Computed values

crystal & space group & case & expt. & theory & result \\
\hline
Mg₃BeSe₄ & P-43m, #215 & - & - & HSE06 & volume 23.8 Å^3/atom \\
Ca₂AsCl & R-3m, #166 & - & - & HSEsol & ΔH_f -1.81 eV per atom \\
monoclinic Cu₂SiS₃ & - & - & - & the RPA on formation and cohesion (on PBEsol's orbitals) & cohesive energy E_coh from ACFDT-RPA 3.70 eV per atom; compound formation energy from RPA total energies -0.56 eV per atom \\
potassium monoferrite & P3₁21, #152 & - & - & HSE06 & theoretical energy gap 4.48 eV \\
Zn₄AsPI₂ & I-4, #82 & - & - & HSEsol & ΔH_f -0.42 eV per atom \\
CuMnSI & P4/nmm & - & - & PBE & theoretical energy gap 0.24 eV \\
tungsten(IV) selenide & P6₃/mmc, #194 & - & - & PBE & total magnetic moment per atom 0.00 μB per atom \\
AgCdO₂ & C2/m, #12 & - & - & r2SCAN & volume 13.0 Å^3/atom \\
caesium hydride & I4/mcm, #140 & - & CsH (Fm-3m): band gap = 4.4 eV (at zero pressure) & r2SCAN & theoretical energy gap 2.60 eV \\
Ra₂AcSbO₆ & C2/m, #12 & - & - & HSE06 & volume 17.2 Å^3/atom \\
LaPd₂As₂ & P4/mmm, #123 & - & - & r2SCAN & total magnetic moment per atom 0.00 μB per atom \\
Co(IO₃)₃ & R3, #146 & - & - & HSE06 & theoretical min. direct gap 4.18 eV; theoretical band gap with SOC 3.97 eV \\
Fr₂KYCl₆ & I4/m, #87 & - & - & r2SCAN+rVV10 & total magnetic moment per atom 0.00 μB per atom \\
Pm3Ac2S4 & P-3m1 & element: F & - & the filling of voids (a learned potential's choice of filling) & moles of F atoms taken up per mole of host formula units 2 \\
GdWC₂ & Pnma, #62 & - & - & r2SCAN & ΔH_f -0.32 eV per atom \\
C2NCl3 & P21/m & - & - & r2SCAN+D4 & volume 21.6 Å^3/atom \\
Sc5Ge3 & P63/mcm & - & - & r2SCAN & D_calc 4.57 g/cc; cohesive energy 4.89 eV per atom; DOS(E_F) 0.55 per eV per atom \\
Mg₂Nb₃F₁₅ & P2/m, #10 & - & - & r2SCAN & D_calc 3.05 g/cc; cohesive energy 5.11 eV per atom; DOS(E_F) 0.22 per eV per atom \\
BaCd₂P₂ & P-3m1, #164 & - & band gap = 1.46 eV (powder, photoluminescence) & HSE06 & theoretical min. direct gap 1.48 eV \\
Ba₄NI₂Cl₃ & C2, #5 & - & - & r2SCAN+rVV10 & theoretical min. direct gap 2.21 eV \\
Mn2Ni4InSn & R-3m & - & - & r2SCAN & largest atomic magnetic moment 3.84 μ_B; saturation magnetization 0.98 T; abs((N_↑ − N_↓)/(N_↑ + N_↓)) at E_F 36 %; energy gain of the FM state over the most stable alternative spin configuration 73 meV per magnetic atom \\
RuIn₃ & P4₂/mnm, #136 & - & - & PBE & D_calc 8.00 g/cc; formation energy with respect to competing phases -141 meV atom⁻¹; cohesive energy 3.57 eV per atom \\
Ag₃CuF₆ & P-1, #2 & - & - & r2SCAN+rVV10 & ΔH_f -1.46 eV per atom \\
CsVN₂ & Fd-3m, #227 & - & - & r2SCAN+rVV10 & total magnetic moment per atom 0.00 μB per atom \\